* In5Al2As5P2 (space group #160): PBEsol (remark: doubtful) κ_L,c(300 K) 10.05 W/mK
* HfCrSi2C4 (space group #156), in the HfMoSi2C4 lattice: r2SCAN lowest zone-center optical phonon frequency (negative if imaginary) 54.98 cm^-1
* Sn3AsO4F3 (space group #146): HSE06 (remark: doubtful: it includes the strain energy of another functional's geometry) E_f -1.70 eV atom⁻¹
* chalcopyrite LiAlTe2: LDA computed smallest direct gap 2.304 eV
* delafossite CuInO2, uniaxially strained by +1% along [0001]: r2SCAN computed smallest direct gap 1.103 eV
* RhGa2 (space group #140): HISS (remark: doubtful) near-Fermi-level density of states (DOS, window half-width ≈ 0.2 eV) 0.356 states/eV per atom
* Pb3S2Se (space group Cmcm): r2SCAN+rVV10 computed smallest direct gap 0.560 eV
* AgPtPd2 (space group #123): SCAN (remark: doubtful) near-Fermi-level density of states (DOS, window half-width ≈ 0.2 eV) 0.963 states/eV per atom, average v_F 3.491 10⁵ m/s
* Ta2NbW5 (space group #25): PBEsol (remark: without LO-TO splitting) ω_max(Γ) 260 cm^-1
* ordered Sn0.25Si0.75 (space group #44), uniaxially strained by -1.6% along [001]: mBEEF mean atomic volume 22.9 Å³/atom
* LaInGaAl2 (space group #63): LDA near-Fermi-level density of states (DOS, window half-width ≈ 0.4 eV) 0.436 states/eV per atom, mixing energy relative to LaGa2Al2 and LaIn2Al2 in the I4/mmm structure 6.304 meV atom⁻¹
* CaCu2SiS4 (space group #121): HSE06 E_f -1.01 eV atom⁻¹
* ScVO4 (space group P2/c), at 12 GPa: HSE06 computed smallest direct gap 3.659 eV [experimental value: ScVO4 (I41/amd) at ambient pressure: optical gap = 3.49 eV (77 K, lowest band of the luminescence excitation spectrum)]
* MgZn7S8 (space group P3m1): r2SCAN+D4 electron effective mass m* 0.21 m0
* B2 PdCu: r2SCAN average v_F 3.302 10⁵ m/s, isotropic shear modulus μ (Hill approximation) 52.38 GPa, aggregate Young's modulus Y (VRH) 142.8 GPa, elastic stiffness c11 200.8 GPa, elastic stiffness c12 161.5 GPa, elastic stiffness c44 98.48 GPa
* rhombohedral BaTiO3 (space group R3m), +0.8% biaxial strain in the (11-20) plane: r2SCAN static relative permittivity 33.7 [experimental value: unstrained BaTiO3 (trigonal, R3m): static permittivity = 500 (173 to 203 K, approximate, below 1e8 Hz)]
* Hf2RhAl3 (space group #166): r2SCAN near-Fermi-level density of states (DOS, window half-width ≈ 0.2 eV) 0.668 states/eV per atom, direction-averaged ω_p 4.064 eV, basal-plane Drude plasma energy ħω_p 3.788 eV, intraband plasma frequency ω_p (E ∥ c) 4.568 eV, ρ × λ (directional average) 13.36 10⁻¹⁶ Ω m², in-plane ρλ product 15.65 10⁻¹⁶ Ω m²
* C49-TiSi2, ε_biax = +1% in the (100) plane: r2SCAN lowest zone-center optical phonon frequency (negative if imaginary) 198.3 cm^-1
* KRbNaBiF6 (space group F-43m): PBEsol (remark: without LO-TO splitting) ω_max(Γ) 481 cm^-1
* L12 Ti3Al: r2SCAN near-Fermi-level density of states (DOS, window half-width ≈ 0.2 eV) 0.967 states/eV per atom, average v_F 2.333 10⁵ m/s, isotropic shear modulus μ (Hill approximation) 72.95 GPa, aggregate Young's modulus Y (VRH) 181.5 GPa, energy difference ΔE with respect to the P63/mmc phase 29.88 meV atom⁻¹, Poisson's ratio (Voigt–Reuss–Hill average) 0.244 [experimental value: Ti3Al (P63/mmc): shear modulus = 59 GPa, Poisson's ratio = 0.31 (polycrystal, 298 K); Ti3Al (α2, P63/mmc): Young's modulus = 145 GPa]
* SrCaTi2O6 (space group #44): rigid-ion Morse (force field) (remark: doubtful: the cell and its end members may not have kept one structure) mixing energy relative to CaTiO3 and SrTiO3 in the Imma structure 14.14 meV atom⁻¹
* Mg3Sc4Rh (space group P4/mmm): HSE06 E_f -0.34 eV atom⁻¹
* Zr4P2Se3S (space group Pm), -0.75% uniaxial strain along [100]: HSE06+D3(BJ) strain energy E_s 0.580 meV atom⁻¹, σ_uniaxial (tensile > 0) -1.176 GPa
* Cd4Hg2STe5 (space group #156), ε_biax = +2% in the (0001) plane: Stillinger-Weber (force field) mean atomic volume 33.0 Å³/atom